Simulation summary

In the lab, ZnTe (F-43m) shows a band gap of 2.26 eV (cubic, 300 K). At the HISS level, ZnTe [F-43m] (on the r2SCAN+rVV10 structure) shows a calculated energy gap of 2.70 eV. When Dy4GaSbS9 (Aea2) is measured, the band gap is 2.58 eV (orthorhombic). According to HSE06, corrected for spin-orbit coupling, Dy4GaSbS9 [#41] (remark: 4f levels left out) has a calculated energy gap of 3.09 eV. As measured, CdF2 (Fm-3m) has a band gap of 8.0 eV (approximate value). According to HSE06, changed by as much as spin-orbit coupling changes the semilocal one, fluorite CdF2 [Fm-3m] (on the r2SCAN structure) has a calculated energy gap of 5.20 eV. According to HSEsol, NiTa2O6 [P42/mnm] has a calculated energy gap of 4.40 eV. Measurements on SrIn2O4 (Pnma) find a band gap of 3.6 eV (tunnel structure). At the PBE0 level, CaFe2O4-type SrIn2O4 shows a calculated energy gap of 4.22 eV. Measurements on Tl2CdSnSe4 (I-42m) find a band gap of 1.39 eV (optical). According to r²SCANh, Tl2CdSnSe4 [I-42m] (on the r2SCAN+rVV10 structure) has a calculated energy gap of 1.36 eV. Measurements on C (Fd-3m) find a band gap of 5.47 eV (diamond). At the G0W0@r²SCAN level, C [Fd-3m] (on the r2SCAN structure) shows a calculated energy gap of 5.76 eV. Experiment gives Cu2CdSiS4 (Pmn21) a band gap of 2.45 eV (wurtz-stannite, 300 K, indirect). According to DFT-HSE06, Cu2CdSiS4 [Pmn21] has a calculated energy gap of 2.34 eV. In experiments on Sm4GaSbS9 (Aea2), the optical gap is 2.23 eV (orthorhombic). At the LC-ωPBE level, Sm4GaSbS9 [#41] (structure from r2SCAN relaxation) (remark: 4f levels left out) shows a calculated energy gap of 7.89 eV. Experimentally, Cs2HgSe2 (Pbam) has an optical gap of 3.0 eV (at an unstated temperature, by diffuse reflectance, on a powder). At the r²SCAN0 level, the cesium mercury selenide Cs2HgSe2 [#55] (geometry from r2SCAN plus rVV10 nonlocal correlation) shows a calculated energy gap of 3.73 eV. In the lab, Bi2Mo2O9 (P21/c) shows an optical gap of 2.7 eV (direct transition assumed, diffuse reflectance Tauc plot). According to HSEsol, Bi2Mo2O9 [P21/c] has a calculated energy gap of 3.79 eV. Measurements on Pb2VO2(SeO3)2Cl (monoclinic) find a band gap of 2.41 eV. At the HSE06+D3 level, Pb2VO2(SeO3)2Cl [#4] shows a calculated energy gap of 2.52 eV. In experiments on YPtSb (F-43m), the band gap is 0.16 eV (high-temperature resistivity). At the DFT-HSE06 level, half-Heusler YPtSb shows a calculated energy gap of 0.87 eV. According to HSE06+D3, TbVO4 [I41/amd] (remark: 4f levels left out) has a calculated energy gap of 4.62 eV. According to revPBE+D3, Ba2Cu3O4Cl2 [#139] has a calculated energy gap of 0.00 eV. In experiments on Pb2Nb2O3(SeO3)4 (monoclinic), the band gap is 3.15 eV. According to B3LYP, Pb2Nb2O3(SeO3)4 [#15] has a calculated energy gap of 4.45 eV. According to DFT-HSE06, CaZn2P2 [P-3m1] (on the r2SCAN structure) has a calculated energy gap of 1.53 eV. Experimentally, CoBr2 (P-3m1) has a band gap of 3.0 eV (film, 1 layer, scanning tunnelling spectroscopy). According to HSEsol, CoBr2 [P-3m1] has a calculated energy gap of 3.35 eV. Experiment gives Gd4GaSbS9 (Aea2) a band gap of 2.41 eV (orthorhombic). At the LC-ωPBE level, Gd4GaSbS9 [#41] (structure from r2SCAN relaxation) shows a calculated energy gap of 7.89 eV. At the LAK level, NiCO3 [R-3c] shows a calculated energy gap of 3.43 eV. According to optB86b-vdW, monazite NdPO4 (remark: 4f levels left out) has a calculated energy gap of 5.78 eV. In the lab, Ba2InSbSe5 (Cmc21) shows a band gap of 1.92 eV (powder). According to DFT-HSE06, Ba2InSbSe5 [#36] has a calculated energy gap of 1.51 eV. According to DD-r²SCANH with spin-orbit coupling, red bronze KMo3O9 [C2/m] (on the r2SCAN structure) has a calculated energy gap of 1.24 eV. At the HSE06 with spin-orbit coupling level, MgAl2O4 spinel (structure from r2SCAN relaxation) shows a calculated energy gap of 7.18 eV.